Computed values

At the DFT (r2SCAN) level, Lu3S2 in R-3m, rhombohedral (remark: without LO-TO splitting) shows a highest phonon wavenumber at q = 0 (without LO–TO splitting) of 290 cm^-1.
At the PET-OMAD-S (machine-learned potential) level, MgScPdSn in F-43m, cubic (remark: without LO-TO splitting) shows a highest phonon wavenumber at q = 0 (without LO–TO splitting) of 237 cm^-1.
According to DFT (PBEsol), ordered Y2S2Te0.5Se0.5 in C2/m, monoclinic (remark: without LO-TO splitting) has a highest phonon wavenumber at q = 0 (without LO–TO splitting) of 319 cm^-1.
At the PBEsol0+SOC level, ordered Mg0.2Cd0.8O in I-4, tetragonal ([001] axis strained by -2.25%, remaining dimensions unchanged) (remark: without LO-TO splitting) shows a highest phonon wavenumber at q = 0 (without LO–TO splitting) of 549 cm^-1.
At the DFT (PBEsol) level, SrLaPdIn in F-43m, cubic (remark: without LO-TO splitting) shows a highest phonon wavenumber at q = 0 (without LO–TO splitting) of 131 cm^-1.
At the hybrid DFT (HSE06) level, K2H2Se in C2/c, monoclinic (remark: doubtful: two programs disagree under PBEsol; without LO-TO splitting) shows a highest phonon wavenumber at q = 0 (without LO–TO splitting) of 4246 cm^-1.
At the DFT (r2SCAN) level, RbMgInBr6 in P312, trigonal (remark: without LO-TO splitting) shows a highest phonon wavenumber at q = 0 (without LO–TO splitting) of 251 cm^-1.
According to rVV10, H5NCl2 in Imm2, orthorhombic (remark: without LO-TO splitting) has a highest phonon wavenumber at q = 0 (without LO–TO splitting) of 3171 cm^-1.
According to hybrid DFT (HSE06), CdSnO3 in Cmcm, orthorhombic (remark: without LO-TO splitting) has a highest phonon wavenumber at q = 0 (without LO–TO splitting) of 679 cm^-1.
At the DFT (PBEsol) level, Sc5RuAl4 in P4/mmm, tetragonal (remark: without LO-TO splitting) shows a highest phonon wavenumber at q = 0 (without LO–TO splitting) of 322 cm^-1.
At the DFT (PBEsol) level, Ga2Al4N5P in P3m1, trigonal ((11-20) in-plane biaxial strain of +2.25%) (remark: without LO-TO splitting) shows a highest phonon wavenumber at q = 0 (without LO–TO splitting) of 750 cm^-1.
At the DFT (PBEsol) level, tetragonal double perovskite Sr2GaSbO6 (remark: without LO-TO splitting) shows a highest phonon wavenumber at q = 0 (without LO–TO splitting) of 751 cm^-1.
Measurements on unstrained ZnAl2O4 (Fd-3m) find a highest zone-centre phonon of 758 cm⁻¹ (single crystal, Raman). According to DFT (PBEsol), ZnAl2O4 spinel (uniaxial [110] strain of -2.25%) (remark: without LO-TO splitting) has a highest phonon wavenumber at q = 0 (without LO–TO splitting) of 761 cm^-1.
At the DFT (PBEsol) level, Heusler MnCo2Si in Fm-3m (+0.5% biaxial strain in the (001) plane) (remark: without LO-TO splitting) shows a highest phonon wavenumber at q = 0 (without LO–TO splitting) of 323 cm^-1.
According to PET-OMat-S+D3(BJ) (machine-learned potential), Al3PAsSb in Cm, monoclinic (remark: without LO-TO splitting) has a highest phonon wavenumber at q = 0 (without LO–TO splitting) of 423 cm^-1.
At the DFT (r2SCAN) level, ordered Sn0.25Si0.25Ge0.5 in P3m1, trigonal (uniaxial [1-100] strain of +3%) (remark: without LO-TO splitting) shows a highest phonon wavenumber at q = 0 (without LO–TO splitting) of 385 cm^-1.
According to DFT (r2SCAN), A15 V3Ir in Pm-3n (remark: without LO-TO splitting) has a highest phonon wavenumber at q = 0 (without LO–TO splitting) of 345 cm^-1.
According to PET-OMAD-S (machine-learned potential), Li3Tl in Fm-3m (-0.5% biaxial strain in the (111) plane) (remark: without LO-TO splitting) has a highest phonon wavenumber at q = 0 (without LO–TO splitting) of 349 cm^-1.
According to DFT (PBEsol), SrRh2B2N in I4/mmm (at 2.5 GPa) (remark: without LO-TO splitting) has a highest phonon wavenumber at q = 0 (without LO–TO splitting) of 1208 cm^-1.
At the BEEF-vdW level, TiPtS2Se2 in P-3m1 (at 1.5 GPa) (remark: without LO-TO splitting) shows a highest phonon wavenumber at q = 0 (without LO–TO splitting) of 323 cm^-1.
According to DFT (PBEsol), Cd3SeTe2 in P-3m1, trigonal (remark: without LO-TO splitting) has a highest phonon wavenumber at q = 0 (without LO–TO splitting) of 136 cm^-1.
Experimentally, unstrained Ni2SiO4 (Fd-3m) has a highest zone-centre phonon of 848 cm⁻¹ (Raman). At the DFT (PBEsol) level, γ-Ni2SiO4 ((111) in-plane biaxial strain of +3%) (remark: without LO-TO splitting) shows a highest phonon wavenumber at q = 0 (without LO–TO splitting) of 786 cm^-1.
At the GFN1-xTB (tight binding) level, Si3C in C2/m, monoclinic (remark: without LO-TO splitting) shows a highest phonon wavenumber at q = 0 (without LO–TO splitting) of 556 cm^-1.
At the DFT (r2SCAN) level, CsBrF2 in Pnnm (remark: without LO-TO splitting) shows a highest phonon wavenumber at q = 0 (without LO–TO splitting) of 449 cm^-1.